We ran r2SCAN on strontium silver sulfide (SrAg$_2$S$_2$) (space group P$\bar{3}$m1, No. 164) and found that its heat of formation is -1.1 eV atom⁻¹.
We ran optB88-vdW on the Ni-Sn compound NiSn (space group P2$_1$3, No. 198) and found that its V/N is 17 Å^3/atom. When NiSn (P63/mmc) is measured, the volume is 18.18 Å³/atom (diffraction).
When ordered CuGaSe$_{1.5}$Te$_{0.5}$ (space group C2, No. 5) (sheared by +2.4% between the [100] and [010] axes) is calculated with SevenNet-l3i5 (machine-learned potential), the lowest q = 0 optical phonon frequency ν$_{opt}$ (minus sign if imaginary) is 58.17 cm^-1.
We ran r2SCAN on α-GaN (sheared by +2.25% between the [11$\bar{2}$0] and [1$\bar{1}$00] axes) and found that its average nearest-neighbour interatomic distance is 1.942 Å, its shortest center-to-vertex distance in the Ga coordination polyhedron is 1.942 Å and its maximum first-shell Ga–neighbour separation r$_{max}$ is 1.953 Å.
When the Pt-Cu compound Pt$_3$Cu (space group P6$_3$/mmc, No. 194) is calculated with PET-MAD-S 1.6 (machine-learned potential), the V/N is 14 Å^3/atom.
We ran v2-sregTM on ordered Mg$_{0.5}$Hg$_{0.5}$S (space group P3m1, No. 156) and found that its calculated bandgap is 0.8 eV.
When Al$_2$CO (space group P$\bar{4}$m2, No. 115) ((001) biaxial strain, ε = +3%) is calculated with r2SCAN, the E$_{strain}$ is 14.59 meV/atom and the avg. in-plane stress (+ = tension) is 7.032 GPa.
We ran PET-OMat-S (machine-learned potential) on strontium nickel tin silicide (SrNiSn$_2$Si) (space group I4mm, No. 107) (remark: without LO-TO splitting) and found that its highest-frequency Γ mode without LO–TO splitting is 331 cm^-1.
When Nb$_4$TiCN$_4$ (space group P$\bar{6}$m2, No. 187) is calculated with PET-OMat-S (machine-learned potential) (remark: without LO-TO splitting), the highest-frequency Γ mode without LO–TO splitting is 666 cm^-1.
We ran MS0 on AgZnPO$_4$ (space group I$\bar{4}$, No. 82) (ε$_{biax}$ = +1.6% in the (001) plane, all other strains zero) and found that its E$_{strain}$ is 3.458 meV/atom and its avg. in-plane stress (+ = tension) is 2.592 GPa.
We ran r2SCAN on the Nb-Ga compound NbGa (space group Cmcm, No. 63) ((010) biaxial strain, ε = -0.5%) and found that its Fermi-surface average of v$_F$ is 4.594 10⁵ m/s, its E$_{strain}$ is 0.883 meV/atom and its avg. in-plane stress (+ = tension) is -1.696 GPa.
We ran MACE-MPA-0 (machine-learned potential) on the Co-Ni-Cu-Sn compound Co$_3$NiCu$_2$Sn$_2$ (space group Fmmm, No. 69) and found that its bulk elastic modulus is 150 GPa.